Calculated properties

## Mg₅S₄Se (space group I4/m)
r2SCANh results
computed band gap: 3.83 eV

## AlSc₂Zr (space group I4/mmm)
r2SCAN results
density: 4.03 g/cm³
cohesive energy: 4.56 eV/atom
states at Fermi level: 1.056 per eV per atom

## GeO₄V (space group I4₁md)
r2SCAN results
net moment: 0.00 μB per atom

## CsF₃Tl₂ (space group P3̄m1)
r2SCAN results
computed least direct gap: 3.39 eV

## Cl₆InLi₃ (space group Fmmm)
r2SCAN results
density: 2.73 g/cm³
energy above competing phases: 12 meV/atom
cohesive energy: 3.28 eV/atom

## C₅H₂NBrCl₄ (space group P1), NM calculation
r2SCAN+D4 results
density: 2.07 g/cm³

## KCrF6 (space group R-3)
r2SCAN+U results
volume: 13.8 Å³ per atom

## ScTiFe4 (space group F-43m)
r2SCAN results
net moment: 1.14 μB per atom

## Al₂Re₂Ta₃V (space group C2)
r2SCAN results
volume: 15.6 Å³ per atom

## Mg3Fe3O8 (space group R-3m)
r2SCAN results
net moment: 0.43 μB per atom

## orthorhombic CaCsI₃
r2SCAN+rVV10 results
net moment: 0.00 μB per atom

## Ta2AsTe2 (space group R3m)
r2SCAN results
energy of formation: -0.48 eV per atom

## FeGeIr (space group F4̄3m)
PBE results
largest atomic moment: 2.84 μB
magnetisation: 0.71 T
size of the spin polarisation at Fermi level: 82 %
lead of parallel spins over the best other order: 128 meV per magnetic atom

## wolframite-type FeMoO₄
r2SCAN results
volume: 10.7 Å³ per atom

## BaFe₂O₄ (space group Ama2)
r2SCAN+U results
volume: 16.2 Å³ per atom
experimental value: BaFe2O4 (Cmc21): volume = 15.47 Å³/atom (diffraction)

## CoNiO₅P (space group Imma)
r2SCAN results
volume: 10.2 Å³ per atom